With HSE06, we obtain for the (100) surface plane of BLaNPt in P4/nmm, No. 129 (3.8-Å-thick slab) a calculated electronic band gap of 0.0 eV. Experimentally, bulk BLaNPt (P4/nmm) has a band gap of 0 eV (a metal, no gap).
Calculations on the (100) surface plane of Al4Ni3Pt in I4/mmm, No. 139 (10.3-Å-thick slab) with PET-OMat-S (machine-learned potential) yield a surface energy γ of 1.4 J m-2.
Calculations on the (001) surface plane of Br3K2Tl in Immm, No. 71 (20.9-Å-thick slab) with HSE12 yield an ionization potential (IP) of 5.8 eV.
Calculations on the (100) surface plane of GeNSc3 in P4/mbm, No. 127 (6.1-Å-thick slab) with r²SCAN+SOC (remark: doubtful: it includes the strain energy of another functional's geometry) yield a surface energy γ of 1.4 J m-2.
With PET-OMat-S (machine-learned potential), we obtain for Ge2Pd3SiTi3 in P-62m, No. 189 a bulk modulus B0 of 152 GPa.
With r²SCAN-L, we obtain for HfNb2MoC4 in C2/m (remark: doubtful: it includes the strain energy of another functional's geometry) an enthalpy of formation of -0.6 eV/atom.
Calculations on the neutral S vacancy (site 1 of 2) in I2S2Zr in P-1, No. 2 (30 atoms per supercell) with HSE03 yield a calculated width of the largest electronic gap close to EF of 1.873 eV and a calculated electronic gap between occupied and empty levels of 1.873 eV.
Calculations on a neutral Nb-on-Al antisite defect in Al2NbO9Sr3 in P-3m1, No. 164 (45 atoms per supercell) with LDA yield an average DOS within approximately ±0.4 eV of the Fermi level of 0.242 states/eV per atom.
With MACE-MPA-0 (machine-learned potential), we obtain for IrO4Ru in I4_1md, No. 109 a bulk modulus B0 of 248 GPa.
With LDA, we obtain for L12 Fe3Ge an average DOS within approximately ±0.4 eV of the Fermi level of 1.117 states/eV per atom, a degree of spin polarisation around EF of -56.20 % and a maximum spin magnetic moment on a single atom of 2.096 μ_B. In experiments on it, the ordered moment is 2.2 μB (for Fe, by magnetisation measurements).
Calculations on Mo substituting for Sn in pyrite-type tin(IV) oxide in Pa-3, No. 205 (12.5% Mo-doped) with HSE06 yield a calculated width of the largest electronic gap close to EF of 1.307 eV, a calculated electronic gap between occupied and empty levels of 0.880 eV, a cell spin magnetic moment of 2 μ_B and a maximum spin magnetic moment on a single atom of 1.724 μ_B. In the lab, SnO2 (P42/mnm) shows a band gap of 3.5 eV (n-type electrode).
With r2SCAN, we obtain for the (110) surface plane of CrMo3 in P4/mmm, No. 123 (8.7-Å-thick slab) an average DOS within approximately ±0.2 eV of the Fermi level of 0.879 states/eV per atom.
With PET-OMAD-S (machine-learned potential), we obtain for PS12Sb7 in Pm, No. 6 (remark: doubtful: it includes the strain energy of another functional's geometry) an enthalpy of formation of -0.3 eV/atom.
With r²SCAN+D3(BJ)-ATM, we obtain for Se substituting for S (site 3 of 3) in S5TeZn6 in R3, No. 146 (sublattice concentration 1/20) (remark: doubtful: it includes the strain energy of another functional's geometry) a substitution energy E_sub of 0.4 eV.
Calculations on Ge2Mn2Y in Fmmm, No. 69 with SevenNet-0 (machine-learned potential) yield a cell volume per atom of 17 A^3/atom.
Calculations on P substituting for O (next to 2 Pb) in K2PbO3 (potassium metaplumbate) in Cmc2_1, No. 36 (sublattice concentration 1/18) with SevenNet-0+D3(BJ) (machine-learned potential) yield a substitution energy E_sub of 4.3 eV.
With TM, we obtain for NiTi2W in P4/mmm, No. 123 a calculated electronic band gap of 0.0 eV.
Calculations on CsF4Fe in P4/nmm, No. 129 with PBEsol+SOC (remark: not the ground state) yield a maximum spin magnetic moment on a single atom of 4.173 μ_B and a maximum magnitude of the site-projected orbital moment of 0.012 μ_B.
Calculations on Ta3W5 in Im-3m with HISS yield an average DOS within approximately ±0.4 eV of the Fermi level of 0.484 states/eV per atom.
Calculations on a neutral Au-on-Si antisite in YAu2Al4Si in P4/nmm (32-atom cell) with HSE03 yield an average DOS within approximately ±0.4 eV of the Fermi level of 0.227 states/eV per atom.
Calculations on the (101) surface plane of Hf2Si2Ti in P4/mbm, No. 127 (11.3-Å-thick slab) with r2SCAN yield a surface energy γ of 2.5 J m-2.
With HSE06, we obtain for BrCs2I5U in I4mm, No. 107 (remark: doubtful: it includes the strain energy of another functional's geometry) a ΔE_mix vs. Fm-3m Cs2UBr6 and Fm-3m Cs2UI6 of -113.7 meV atom⁻¹.
With MACE-MPA-0 (machine-learned potential), we obtain for AlCo8Ir4TaTi2 in Fmm2, No. 42 an enthalpy of formation of -0.4 eV/atom.
With r2SCAN, we obtain for a nanosheet of Sb4Se3Te3 an a-axis length of 4.166 Å, a unit-cell edge length b of 7.219 Å and a distance between the outermost atomic planes of 7.155 Å.
Calculations on a neutral Ag-on-Co antisite in Ru6CoAg in P4/mmm (32-atom cell, from the pure elements) with PBEsol yield a ΔEf of 2.1 eV.
With PBEsol, we obtain for a neutral P vacancy (site 5 of 6) in Al7P6As in R3m (56-atom cell) (remark: doubtful: the moment doesn't fit the electron count, so bands are partly filled on this k-mesh) a cell spin magnetic moment of 0.778 μ_B and a maximum spin magnetic moment on a single atom of 0.065 μ_B.
Calculations on Te substituting for P (next to 4 In) in GaInP2 in P-4m2, No. 115 (sublattice concentration 1/12) with OFR2 (remark: doubtful: it includes the strain energy of another functional's geometry) yield a substitution energy E_sub of 1.2 eV.
Calculations on the (100) surface of VMo4 in C2/m (6.3 Å film) with LDA (remark: doubtful: it includes the strain energy of another functional's geometry) yield a surface energy γ of 3.4 J m-2.
Calculations on Bi3S2Sb3Te7 in P1, No. 1 with r²SCAN+D3(BJ) yield a mh* (harmonic average over directions) of 0.213 m_0.
Calculations on the (110) surface plane of CoMoTiV in F-43m, No. 216 (10.5-Å-thick slab) with HSE06 (remark: doubtful: it includes the strain energy of another functional's geometry) yield a surface energy γ of 2.9 J m-2.
Calculations on a nanosheet of MoS4Ta in Pmma, No. 51 (thickness of 3 layers) with r2SCAN yield an average DOS within approximately ±0.2 eV of the Fermi level of 0.412 states/eV per atom.
Calculations on the (110) surface plane of IrLiSbSc in F-43m, No. 216 (6.8-Å-thick slab) with vdW-DF3-opt2 yield an E_vac − EF of 2.9 eV.